| Formula | Space group | Case | Functional | Remark | Result | expt. |
|---|---|---|---|---|---|---|
| copper dialuminide | Cmcm, #63 | - | DFT (PBEsol) | - | volume 14 Å³/atom | CuAl2 (I4/mcm): volume = 14.96 Å³/atom (diffraction) |
| Ba2SiGeO6 | P21, #4 | - | evGW@r2SCAN | - | theoretical band gap 7.2 eV | - |
| ε1-copper germanide | - | -0.75% biaxial strain in the (001) plane | PBEsol+D3(BJ) | - | density of states within about 0.2 eV of the Fermi level 0.272 states/eV per atom | - |
| In2Ni4Rh2BC | I4/mmm, #139 | - | SevenNet-l3i5 (machine-learned potential) | - | formation energy -0.2 eV/atom | - |
| Ti2Cr | Cmcm | - | hybrid DFT (HSE06) | without LO-TO splitting | highest zone-center phonon frequency 325 cm-1 | - |
| Bi3AuPt | P21/m, #11 | - | DFT (PBEsol) | - | lowest optical phonon at the zone centre (negative if imaginary) 31.15 cm⁻¹ | - |
| vacancy-ordered double perovskite Cs2HfBr6 | Fm-3m | on the lattice of Cs2HfCl6 | HISS | - | theoretical smallest direct gap 4.856 eV | - |
| Mg3BaC4N8 | R-3m, #166 | - | revTPSS | doubtful: it includes the strain energy of another functional's geometry | energy of mixing from MgCN2 and BaCN2 in the R-3m structure 108.0 meV/atom | - |
| CH2ClF | P21 | at 1 GPa | HLE16 | - | theoretical smallest direct gap 7.072 eV | - |
| SnPtSb | Pmn21, #31 | - | MS-PBEl | - | theoretical band gap 0.0 eV | - |
| WTa5 | P-3m1, #164 | at 4 GPa | rSCAN | - | theoretical band gap 0.0 eV | - |
| CsBr2 | C2/m, #12 | - | PBE0 | - | volume 49 Å³/atom | - |
| ZnCdMg2S4 | Cm, #8 | - | DFT (r2SCAN) | - | formation energy -1.3 eV/atom | - |
| Mg2ZnO3 | Immm | +0.8% uniaxial strain along [001] | hybrid DFT (HSE06) | - | theoretical band gap 4.7 eV | - |
| AlTaTiC | P-3m1, #164 | - | DFT (PBEsol) | - | theoretical band gap 0.0 eV | - |
| CoPtHf4 | P4/mmm, #123 | - | DFT (PBEsol) | - | transverse speed of sound in a polycrystal 1.988 km/s; elastic Debye temperature 253.3 K | - |